First-principles data

r²SCAN run on VAu4 (No. 87) finished: magnetisation = 0.00 T, size of the spin polarisation at Fermi level = 0.00 % [experiment: saturation moment per atom = 0.2013 μB (pulsed-field magnetization)]
band alignment in G0W0 (on r²SCAN's bands) run on SrCa4O5 (C2/m), (101) surface finished: ionisation energy by G0W0 at the most stable face = 5.66 eV, electron affinity by G0W0 = -0.62 eV
HSE run on BaSrPrNbO6 (P-1) (remark: 4f levels left out) finished: calculated band gap = 4.64 eV
r²SCAN run on orthorhombic perovskite cadmium hafnate finished: electronic permittivity by r2SCAN = 4.69
r²SCAN+rVV10 run on ZrGeTe3 (No. 12) finished: net moment = 0.00 μB per atom
r²SCAN run on MoGeAs (No. 12), (10-1) surface plane finished: surface energy = 1.25 J/m²
r²SCAN, for its lowest face run on NiCr2Se4 (No. 227) finished: surface energy = 0.62 J/m², work function = 5.52 eV
r²SCAN+U run on Zr7SnMo8O32 (No. 82) finished: largest atomic moment = 1.29 μB, magnetisation = 0.37 T, lead of parallel spins over the best other order = 8 meV per magnetic atom
r²SCAN+rVV10 run on GdIBr2 (No. 12) finished: barrier to sliding = 1.76 meV/Å²
r²SCAN run on Rb2CO3 (Pnma) finished: density = 3.60 g/cm³, cohesive energy = 4.82 eV/atom [experiment: Rb2CO3 (P21/c): density = 3.468 g/cm³]
r²SCAN+rVV10 run on Y3Ag2Zn9 (No. 71), neutral zinc vacancy defect (VZn), Zn-rich finished: defect formation energy = 1.24 eV
r²SCAN run on Ca2NbO4 (No. 55), (121) surface plane (remark: may be polar) finished: surface energy = 1.02 J/m²
DD-r²SCANH with spin-orbit coupling run on Ba2S3 (No. 109) finished: excess of the least direct gap over the band gap by DD-r2SCANH = 0.00 eV
the study of doping limits (r²SCAN+rVV10, against HSE06's band edges) run on CaSn2O3 (Pcca) finished: p-type doping limit above the valence-band top = 0.28 eV, n-type doping limit below the conduction-band bottom = 0.01 eV
r²SCAN run on Sc6SiS4 (No. 63) finished: bulk modulus = 97 GPa
r²SCAN run on Pd6Si (No. 15), without spin polarization finished: energy of formation = -0.33 eV per atom
r²SCAN run on Zr12V12C17 (No. 12), without spin polarization finished: volume = 12.7 Å³ per atom
r²SCAN, from the Fermi surface run on TaRh (No. 51) finished: mean plasma frequency = 5.18 eV
r²SCAN+rVV10 run on Ba4Pt3O9 (No. 1) finished: net moment = 0.00 μB per atom
r²SCAN+rVV10 run on Mg2PtGa (No. 194) finished: volume = 17.6 Å³ per atom
r²SCAN run on CaCu4Ag (No. 65) finished: shear modulus = 40 GPa, Young's modulus = 106 GPa
r²SCAN run on DyScTe (No. 129), (101) surface plane finished: surface energy = 0.96 J/m²
LDA run on Ti3SnC2 (P63/mmc), (10-11) surface finished: surface energy = 2.30 J/m²
r²SCAN+U+rVV10 run on delafossite copper(I) ferrite (No. 166), (01-12) surface plane finished: surface energy = 0.97 J/m²